First-principles data

1. Li2YPd2As2 (space group R-3m): r2SCAN meta-GGA volume 17.1 Å3/atom
2. YZr3Co8In4 (space group Pm-3m): r2SCAN meta-GGA max. atomic moment 1.47 μ_B, net magnetization 0.00 T, absolute value of the spin polarization at EF 0.0 %, E(lowest non-FM order) − E(FM) -157 meV per magnetic atom
3. TeO3 (space group P6322), no spin: r2SCAN meta-GGA volume 11.0 Å3/atom [observed: TeO3 (R-3c): volume = 11.27 Å³/atom (diffraction)]
4. BaSr2SnSe4 (space group Cm): r2SCAN meta-GGA magnetization M 0.00 μB/atom
5. Y2ThMn4Ge4 (space group I4/mmm): r2SCAN meta-GGA theoretical density 7.12 g/cm³, atomisation energy per atom 4.53 eV/atom, density of states at the Fermi energy 0.369 per eV per atom
6. CsFeO2 (space group Cc): PBE+U E_f -1.75 eV/atom
7. GdCu2Ge2 (space group I4/mmm): r2SCAN meta-GGA E_f -0.54 eV/atom
8. Ca3CdCr8O16 (space group Pm): r2SCAN+U magnetization M 0.00 μB/atom
9. WFeSi (space group Cmcm): r2SCAN meta-GGA G 155 GPa, Young's modulus 390 GPa
10. CsRbVO3 (space group Amm2): r2SCAN+U (remark: the magnetic order is undecided) magnetization M 0.17 μB/atom
11. Ga6Te7I4 (space group Imm2): r2SCAN meta-GGA E_f -0.46 eV/atom
12. Ag2RuO4 (space group Fd-3m): r2SCAN meta-GGA volume 13.9 Å3/atom
13. Ag2BiO4 (space group I41/a): DFT (PBE) magnetization M 0.00 μB/atom
14. Li2AuCl3 (space group R-3m): r2SCAN+rVV10 E_f -1.50 eV/atom
15. Ag2MgF4 (space group Pbam): DFT (PBE) theoretical density 5.31 g/cm³, decomposition energy (negative if stable) 5 meV atom⁻¹, atomisation energy per atom 3.63 eV/atom
16. Cs3Tl4Fe2F11 (space group I4/mmm): r2SCAN+U volume 20.1 Å3/atom
17. ScMn2 Laves phase: DFT (PBE) volume 14.0 Å3/atom
18. Na2TiTeO6 (space group R3): r2SCAN meta-GGA mean linear thermal expansion coefficient at 300 K within the full quasi-harmonic approximation (r2SCAN) 14.5 ppm/°C, proportion of the positive part of the thermal expansion coefficient α at 300 K cancelled by phonons with Grüneisen parameter γ < 0, from the r2SCAN functional 0.0 %
19. TlBO2 (space group R32): r2SCAN meta-GGA E_f -1.89 eV/atom
20. BaWON2 (space group P31): HSE06 hybrid DFT calculated minimum direct band gap 2.59 eV
21. Ca2CoNiSi6 (space group P4mm): r2SCAN meta-GGA magnetization M 0.00 μB/atom
22. LiAgPb2F6 (space group Pc): a learned potential, on a structure that the potential relaxed and DFT didn't mean atomic volume of the structure optimised with a machine-learned potential and not with DFT 15.15 Å3/atom, E_f (MLIP energy and geometry, not DFT-relaxed) -2.195 eV/atom, MLIP energy above competing phases (MLIP-relaxed structure, no DFT relaxation) 52 meV atom⁻¹
23. NaReO4 (space group P6422): DFT (PBE) magnetization M 0.00 μB/atom
24. rhombohedral LaFeO3, transition: Néel: r2SCAN+U fit to orders, Monte Carlo T_N (fit to magnetic configurations) 647 K [observed: LaFeO3 (Pnma): Néel temperature = 738 K]
25. MgZr3 (space group Pm-3m): r2SCAN meta-GGA theoretical density 5.51 g/cm³, atomisation energy per atom 4.65 eV/atom, density of states at the Fermi energy 0.96 per eV per atom
26. beta-TiCl3: HSE06 hybrid DFT calculated energy band gap 2.47 eV
27. monoclinic LiVO3 (space group C2/c): r2SCAN meta-GGA calculated minimum direct band gap 3.54 eV [observed: band gap = 3.1 eV (powder, 295 K, diffuse reflectance)]
28. Fe3Pt (space group P63/mmc): r2SCAN meta-GGA theoretical density 11.38 g/cm³, atomisation energy per atom 5.03 eV/atom, density of states at the Fermi energy 0.722 per eV per atom
29. SrCa2Br6 (space group Pbcn): r2SCAN+rVV10 theoretical density 3.57 g/cm³, decomposition energy (negative if stable) 19 meV atom⁻¹, atomisation energy per atom 4.01 eV/atom
30. Tl2Te3 (space group Cc): HSE06 hybrid DFT calculated energy band gap 0.87 eV [observed: Tl2Te3 (C2/c): band gap = 0.7 eV]
31. CrI3 (space group R-3): PBEsol+DMFT at 600 K minimum of the magnetic-ion character at the VBM and at the CBM (DMFT, 0 if gapless or if the gap is set by a wide band) 40 %, mean long-time local moment on chromium in dynamical mean-field theory 3.3 μ_B
32. URh2Si2 (space group I4/mmm): DFT (PBE) E_f -0.82 eV/atom